Calculated properties

C10H6Cl2N2O4 (space group P-1), +2% biaxial strain in the (001) plane
functional: rVV10
strain-induced change in total energy: 0.629 meV atom⁻¹
direction-averaged in-plane stress σ_ip (positive for tension): 0.423 GPa

orthorhombic C2LiN3 (space group Cmcm)
functional: r2SCAN+D3(BJ)
E_f: -0.2 eV per atom

tetragonal Al5Cu3Pt2 (space group P4/mmm), +1.2% uniaxial deformation along [110]
functional: EAM (force field)
remark: doubtful: it relaxed to a cell whose proportions differ from the given one's by over 8%
strain-induced change in total energy: 0.667 meV atom⁻¹
uniaxial stress (tension positive): 1.245 GPa

cubic nickel digermanide (space group Fm-3m)
functional: DFT-r2SCAN
elastic stiffness coefficient c44: 38.66 GPa
Poisson's ratio from the Hill-averaged bulk and shear moduli: 0.365
v_L (polycrystal): 4.821 km s⁻¹
polycrystalline shear wave velocity: 2.222 km s⁻¹
elastic Debye temperature θ_D: 300.3 K

Zr2TaS5Te (space group Cm), -1% biaxial strain in the (001) plane
functional: r2SCAN+D3(BJ)
a: 18.57 Å
b: 3.552 Å
cell length c: 6.252 Å
mass density: 5.243 g/cm³
mean nearest-neighbour distance: 2.535 Å
shortest Te–X distance (X in the first shell): 2.886 Å

trigonal AuBi2Pd (space group P-3m1), at 2 gigapascals
functional: DFT-r2SCAN
average volume per atom: 24 Å^3/atom

rhombohedral elemental sulfur
functional: DFT (LDA)
onset of the high-absorption region (α ≥ 10/μm): 2.912 eV
reflectivity R(λ = 589 nm): 21.32 %
refractive index at 589 nm: 2.715
589 nm extinction coefficient: 0.008
refractive index at 193 nm: 1.810
193 nm extinction coefficient: 0.506
experiment: S (α, orthorhombic, Fddd): refractive index 2.0377 (at 589 nm, orthorhombic)

La3Fe2O7 (space group I4/mmm)
functional: DFT-r2SCAN
E_f: -2.8 eV per atom

tetragonal Co2NiSn (space group P4/mmm)
functional: PBEsol+SOC
total magnetic moment per atom: 0.6 μ_B/atom

chalcopyrite CuAlSe2 (space group I-42d), -0.5% uniaxial strain along [001]
functional: DFT-r2SCAN
average volume per atom: 22 Å^3/atom
experiment: unstrained CuAlSe2 (I-42d): volume 21.54 Å³/atom (diffraction)

Cd2Mg6S5Te3 (space group P3m1)
functional: EV93
calculated lowest direct bandgap: 1.164 eV

tetragonal FeMgSc2 (space group P4/mmm), (001)-plane biaxial strain: +2%
functional: DFT-HSE06
remark: without LO-TO splitting
highest optical phonon frequency at Γ: 296 cm^-1

LiAlS2 (space group I-42d)
functional: DFT-HSE06
average volume per atom: 20 Å^3/atom

monoclinic C5H4N2O2 (space group P2_1/m), -2% uniaxial deformation along [010]
functional: HSE06+D3
a: 5.985 Å
b: 6.086 Å
cell length c: 7.433 Å
mass density: 1.642 g/cm³
mean nearest-neighbour distance: 1.153 Å
shortest N–X distance (X in the first shell): 1.323 Å
experiment: C5H4N2O2 (P21/m): a = 6.008, b = 6.352, c = 7.483 Å (single crystal, 293 K, single-crystal X-ray diffraction, on the paper's own axes)

tetragonal Au8ScTa (space group P4/m)
functional: HSEsol
DOS within ~0.2 eV of E_F: 0.235 states/eV per atom

tetragonal NiZn4Zr5 (space group P4/mmm), (001)-plane biaxial strain: +1.6%
functional: MACE-MPA-0 (machine-learned potential)
average volume per atom: 18 Å^3/atom

2H-barium nickel trioxide (space group P6_3/mmc), (0001)-plane biaxial strain: +1%
functional: DFT-HSE06
a: 5.700 Å
cell length c: 4.767 Å
mass density: 6.041 g/cm³
mean nearest-neighbour distance: 2.060 Å
shortest Ba–X distance (X in the first shell): 2.858 Å
longest Ba–X distance (X = first-shell neighbor): 3.025 Å
experiment: unstrained BaNiO3 (hexagonal, P63/mmc): a = 5.635, c = 4.804 Å (powder X-ray diffraction)

rhombohedral zinc monoselenide (space group R3m), (0001)-plane biaxial strain: +0.5%
functional: DFT-r2SCAN
m_e*: 0.13 m₀
experiment: unstrained ZnSe (phase not stated): electron mass 0.16 m_e (4.2 K, photoluminescence)

tetragonal GeO4U (space group I4_1/amd)
functional: SevenNet-l3i5 (machine-learned potential)
remark: without LO-TO splitting
highest optical phonon frequency at Γ: 711 cm^-1

tetragonal GePtSn2Sr (space group I4mm)
functional: RPA@r2SCAN
E_f: -0.6 eV per atom

trigonal LaN2O2SiY (space group P3m1)
functional: DFT-PBEsol
E_f: -2.0 eV per atom

monoclinic I2MgO2Sr2 (space group C2/m), (001)-plane biaxial strain: +1%
functional: DFT-HSE06
calculated lowest direct bandgap: 4.533 eV
strain-induced change in total energy: 1.314 meV atom⁻¹
direction-averaged in-plane stress σ_ip (positive for tension): 0.842 GPa

tetragonal GeLi2Se4Sr (space group I-42m), at 1.5 gigapascals
functional: DFT-r2SCAN
onset of the high-absorption region (α ≥ 10/μm): 3.255 eV
reflectivity R(λ = 589 nm): 20.03 %
refractive index at 589 nm: 2.620
589 nm extinction coefficient: 0.005
refractive index at 193 nm: 2.046
193 nm extinction coefficient: 1.918

rhombohedral F6KU (space group R-3)
functional: N12
Hill shear modulus: 5.47 GPa
Young's modulus E in the Hill approximation: 13.98 GPa
elastic stiffness coefficient c11: 26.09 GPa
elastic stiffness coefficient c12: 12.45 GPa
elastic stiffness coefficient c13: 2.84 GPa
elastic stiffness coefficient c33: 14.08 GPa

hexagonal GaHgSSe (space group P6_3mc)
functional: vdW-DF-cx
remark: doubtful: it includes the strain energy of another functional's geometry
E_f: -0.3 eV per atom

tetragonal Se2Zr3 (space group I4/mmm), at 1.5 gigapascals
functional: r2SCAN+D3(BJ)
average volume per atom: 21 Å^3/atom

tetragonal CFe2RuZn (space group P4/mmm)
functional: TM
average volume per atom: 11 Å^3/atom

Mn8Ga (space group I4/mmm)
functional: DFT-r2SCAN
remark: doubtful: a missing or small moment may come from starting with too little spin, or none
mass density: 8.651 g/cm³
mean nearest-neighbour distance: 2.355 Å
a: 7.441 Å
cell length c: 3.530 Å
Mn-site bond length averaged over the 12 nearest neighbours: 2.478 Å

trigonal thallous telluride (space group P-3m1), (0001)-plane biaxial strain: +4.5%
functional: WC
calculated lowest direct bandgap: 0.816 eV

orthorhombic Mo2Si2TiZr (space group Pmn2_1), cell parameters taken from HfZrMo2Si2
functional: DFT-HSE06
DOS within ~0.4 eV of E_F: 0.370 states/eV per atom

monoclinic BaCa5O6 (space group C2/m)
functional: DFT-PBEsol
average volume per atom: 15 Å^3/atom

rhombohedral AcBiCd2O6 (space group R3)
functional: DFT-r2SCAN
average volume per atom: 15 Å^3/atom